Simulation summary

Formula  Symmetry  Case  Method  Remark  Result  observed
D019 WIr3  -  Ti replacing Ir, substituted fraction x = 1/18  DFT-r2SCAN  -  energy of substitution -0.5 eV  -
(11-20)-oriented ordered Ba0.5Sr0.5F surface  No. 166  8.8 Å thin film  DFT-PBEsol  -  surface energy 0.4 J/m²  -
B1 indium arsenide  -  Ni replacing In, substituted fraction x = 1/16  DFT-r2SCAN  -  unit-cell parameter a 5.656 angstrom; average nearest-neighbor distance at the 6-coordinate dopant site 2.438 angstrom; relative change in volume per atom -1.482 %  -
CaMg2CdTe2Se2  No. 139  -  rMS-RPBEl  -  electron effective mass 0.25 m_0  -
Zr3CN  No. 44  -  DFT-PBEsol  -  atomic volume 15 Å³/atom  -
(001)-oriented ZrNiGe surface  No. 62  7.3 Å thin film  HISS  -  E_vac − E_F 3.4 eV  -
AgZnIn  No. 156  neutral antisite In on the Zn sublattice, supercell of 27 atoms  DFT-r2SCAN  -  DOS near E_F (about ±0.4 eV) 0.318 states/eV per atom  -
(010)-oriented Al4GaP3As2 surface  No. 8  3.9 Å thin film  DFT-r2SCAN  -  surface energy 0.7 J/m²  -
Cd2SnGePSb3  No. 1  -  PBEsol+D3(BJ)  doubtful: it includes the strain energy of another functional's geometry  E_mix (ref. Cd2Sn2PSb3 and Cd2Ge2PSb3, both C2) 2.980 meV atom⁻¹  -
hexagonal barium titanate  -  Bi replacing Ti (site 1 of 2), substituted fraction x = 1/6  DFT-r2SCAN  -  total spin moment m_s of the cell 1 μ_B; highest spin magnetic moment among all atomic sites 0.167 μ_B  -
IrPtTe6  No. 148  -  DFT-r2SCAN  -  DOS near E_F (about ±0.2 eV) 0.370 states/eV per atom  -
RbTl2InBr4  No. 10  Pb replacing Tl (site 1 of 2), substituted fraction x = 1/8  SevenNet-0 (machine-learned potential)  -  energy of substitution 0.2 eV  -
(100)-oriented LaIr2GaGe surface  No. 129  10.5 Å thin film  DFT-PBEsol  -  computed energy band gap 0.0 eV  -
Nb2MoVS8  No. 187  Br replacing S (site 2 of 4), substituted fraction x = 1/24  rVV10  -  energy of substitution 0.8 eV  -
CsBeF3  No. 19  -  PET-MAD-S 1.6 (machine-learned potential)  doubtful  atomic volume 18 Å³/atom  CsBeF3 (Pnma): volume = 18.54 Å³/atom (diffraction)
Tl2Pd3Se4  Fmmm  (001) surface, 12.0 Å film  DFT-PBEsol  -  conduction band minimum below the vacuum level 4.1 eV  -
MgHg3ZnTe5  No. 8  -  DFT-r2SCAN  -  unit-cell parameter a 7.907 angstrom; unit-cell edge length b 4.566 angstrom; lattice constant c 18.88 angstrom  -
ZnInF5  C2/c  -  DFT-HSE06  -  unit-cell parameter a 8.754 angstrom; unit-cell edge length b 6.514 angstrom; lattice constant c 7.371 angstrom  -
Pb5Sn2Se7  No. 12  P replacing Se (site 4 of 4), substituted fraction x = 1/14  DFT-r2SCAN  -  energy of substitution 1.7 eV  -
ordered PtSe0.5S0.5  No. 77  -  WC  doubtful: it includes the strain energy of another functional's geometry  E_mix (ref. PtS and PtSe, both P42/m) 43.14 meV atom⁻¹  -
InGa2Al5P8  Pm  neutral P vacancy (site 6 of 8), 32-atom cell, from the pure elements  DFT-r2SCAN  -  E_f 4.7 eV  -
B19 VPt  Pmma  -  r²SCAN+D3(BJ)  -  DOS near E_F (about ±0.4 eV) 0.956 states/eV per atom  -
ScRhCu2  No. 123  -  DFT-HSE06  -  DOS near E_F (about ±0.4 eV) 0.171 states/eV per atom  -
NaAgIn2Te4  No. 121  -  DFT-PBEsol  without LO-TO splitting  top zone-centre optical mode 189 cm⁻¹  -